DFT results

Cs3TeO4Cl in P-43m, no. 215 by DFT (PBEsol) → formation enthalpy -1.6 eV per atom
SnPb3F4Br4 in Cm, no. 8 by rVV10 → formation enthalpy -1.8 eV per atom
ZrTi2Ni3Si3 in P3m1, no. 156, (0001) in-plane biaxial strain of +3% by QSGW → calculated VBM–CBM gap 0.7 eV
GaAlN2 in R-3m, no. 166, at 6 GPa by r2SCAN meta-GGA (remark: without LO-TO splitting) → highest phonon wavenumber at q = 0 (without LO–TO splitting) 806 cm^-1
BeSe in P4/nmm, no. 129, ε_[100] = -0.5%, uniaxial by HSE06+D3 (remark: without LO-TO splitting) → highest phonon wavenumber at q = 0 (without LO–TO splitting) 636 cm^-1; vs experimental value: BeSe (F-43m): highest zone-centre phonon = 501 cm⁻¹ (film, Raman scattering)
GaAl6As5P2 in R3m, no. 160 by PET-MAD-S 1.6 (machine-learned potential) → bulk modulus B_0 71 GPa
In4BiSb2Se in I-42m, no. 121 by DFT (PBEsol) → mean density of states in a window of roughly ±0.4 eV centred on E_F 0.291 states/eV per atom, VRH shear modulus G 10.43 GPa, polycrystalline Young's modulus (Hill) 28.68 GPa, elastic constant C11 49.95 GPa, elastic constant C12 33.25 GPa, elastic constant C13 32.59 GPa
Ru2IrNi2Al5 in P4mm, no. 99, ε_[100] = -1.5%, uniaxial by PET-OMat-S (machine-learned potential) → strain energy per atom 1.933 meV per atom, uniaxial stress (tension positive) -3.195 GPa